WMoO6 [Amm2] (+2.25% shear strain between [010] and [001]) was studied in vdW-DF-C09, where its theoretical band gap equals 0.90 eV.
Within DFT (PBE), Ca2FeTaO6 [P4/mmm] is found to have a density of 5.576 g/cm³, a mean distance to the nearest neighbour of 2.083 Å, a lattice constant a of 3.917 Å, a lattice constant c of 8.016 Å and a mean distance from the Ta site to its 6 nearest neighbours of 1.964 Å.
Within DFT (PBEsol), SnSi4C3Ge2 [I-4m2] is found to have a density of states within about 0.2 eV of the Fermi level of 0.145 states/eV per atom.
Within DFT (PBE), MgPbO3 [R3c] is found to have a lowest optical phonon at the zone centre (negative if imaginary) of 125.1 cm⁻¹.
Within DFT (PBE), SnPbGe2 [Pmm2] (-2.4% (100) biaxial strain) is found to have a density of states within about 0.2 eV of the Fermi level of 0.166 states/eV per atom.
4H-SiC [P63mc] (+1.6% uniaxial strain along [1-100]) was studied in DFT (PBEsol), where its lowest optical phonon at the zone centre (negative if imaginary) equals 187.0 cm⁻¹ and its mean electronic relative permittivity equals 7.227. As measured, unstrained SiC (4-layer polytype, P63mc) has an electronic permittivity of 6.56 (in the basal plane, long-wavelength limit of Cauchy fit to measured indices).
Within revPBE, Y2Si2O7 [P21/m] (-2% uniaxial strain along [100]) is found to have a mean electron mass of 0.49 m_e.
Within PBE+D3(BJ), Ti4S5Se3 [P3m1] (P3m1 configuration, 30% heteroatomic pairs) is found to have a density of 4.203 g/cm³, a mean distance to the nearest neighbour of 2.456 Å, a lattice constant a of 3.363 Å and a lattice constant c of 23.75 Å.
Within DFT (PBEsol), SnSiC2 [P6_3mc] (P3m1 configuration, 50% heteroatomic pairs) is found to have a density of 5.437 g/cm³ and a mean distance to the nearest neighbour of 1.955 Å.
KNbO3 (potassium niobate) [P4mm] (+1% [100] uniaxial strain) was studied in DFT (PBEsol), where its volume equals 12.9 Å³/atom. When unstrained KNbO3 (P4mm) is measured, the volume is 12.98 Å³/atom (diffraction).
Si7Ge4Sn3 [Cm] (+1.2% (010) biaxial strain) was studied in DFT (PBE) (remark: doubtful: the gap is so narrow that the bands may be crossed or inverted), where its theoretical band gap equals 0.14 eV.
PbMg5S3Se3 [Cm] was studied in LAK (remark: doubtful: it includes the strain energy of another functional's geometry), where its energy of formation equals -1.36 eV/atom.
Cd2SeTe [P-4m2] (+3% (001) biaxial strain) was studied in Stillinger-Weber (force field) (remark: without LO-TO splitting), where its top optical phonon equals 237 cm-1.
Zn3STe2 [P3m1] was studied in PET-OMat-S (machine-learned potential), where its lowest optical phonon at the zone centre (negative if imaginary) equals 37.21 cm⁻¹.
zinc-blende cadmium sulphide (under +3% shear between [001] and [110]) was studied in DFT (PBEsol), where its energy relative to the unstrained cell equals 1.821 meV/atom and its shear stress equals 0.788 GPa.
zinc-blende hafnium nitride was studied in DFT (PBEsol) (remark: without LO-TO splitting), where its top optical phonon equals 524 cm-1.
Gd2Pd2Sn [P4/mbm] was studied in PBE+U, where its energy of formation equals -0.87 eV/atom.
Within r2SCAN meta-GGA, A-type gadolinia (+2.4% [0001] uniaxial strain) is found to have a largest spin moment on one atom of 6.753 μB.
SnSi3C2Ge2 [Pmm2] was studied in PET-MAD-S 1.6 (machine-learned potential) (remark: doubtful: it relaxed to a cell whose proportions differ from the given one's by over 8%), where its volume equals 16.4 Å³/atom.
Within DFT (PBE), AgCd2FeTe4 [Cm] (+1% (001) biaxial strain) is found to have a net moment of 0.51 μB/atom.
Within EAM (force field), Fe3Co2Ni [Cmmm] (-1% [010] uniaxial strain) (remark: doubtful: it relaxed to a cell whose proportions differ from the given one's by over 8%) is found to have an energy relative to the unstrained cell of 0.498 meV/atom and a uniaxial stress, positive in tension of -1.380 GPa.
Within PBE+U, NaAg2FeO3 [P4_2/mnm] is found to have a largest spin moment on one atom of 3.080 μB.
InAl2B2N5 [R3m] was studied in PET-OMat-S (machine-learned potential), where its lowest optical phonon at the zone centre (negative if imaginary) equals 87.30 cm⁻¹.
Sr2TiNbO6 [P4/mmm] (+1% (001) biaxial strain) was studied in DFT (PBEsol), where its lattice constant a equals 4.003 Å, its lattice constant c equals 7.876 Å, its density equals 5.422 g/cm³, its mean distance to the nearest neighbour equals 2.130 Å, its shortest distance from O to its first shell of neighbours equals 1.956 Å and its longest distance from O to its first shell of neighbours equals 2.001 Å.
La4MgOS6 [P63mc] (+3% uniaxial strain along [0001], other dimensions held) was studied in DFT (PBE), where its hole mass (harmonic mean over directions) equals 0.796 m_e, its energy relative to the unstrained cell equals 7.581 meV/atom and its uniaxial stress, positive in tension equals 3.538 GPa.
fluorite thoria (+2% (001) biaxial strain) was studied in PBEsol+D3(BJ)-ATM (remark: without LO-TO splitting), where its top optical phonon equals 470 cm-1. In the lab, unstrained ThO2 (Fm-3m) shows a highest zone-centre phonon of 465.7 cm⁻¹ (Raman).
TaNbO5 [P2_1/m] (at 16 GPa) was studied in HSE06 hybrid DFT, where its theoretical band gap equals 3.60 eV.
MgHgSe2 [P3m1] ([1-100] axis strained by -2.25%, remaining dimensions unchanged) was studied in DFT (PBEsol), where its lowest optical phonon at the zone centre (negative if imaginary) equals 28.16 cm⁻¹.
PtFeNi6 [Fm-3m] was studied in DFT (PBEsol), where its theoretical band gap equals 0.00 eV.
Mn4GaAlB4 [C2/m] was studied in DFT (PBEsol), where its density of states within about 0.2 eV of the Fermi level equals 0.584 states/eV per atom, its spin polarisation near the Fermi level equals 32.41 % and its largest spin moment on one atom equals 0.419 μB.
Within DFT (PBE), a sheet of NbPtS2Se2 is found to have a work function of 4.98 eV.
MnFe2 [P-3m1] (+1.5% (10-10) biaxial strain) was studied in DFT (PBEsol), where its net moment equals 1.75 μB/atom.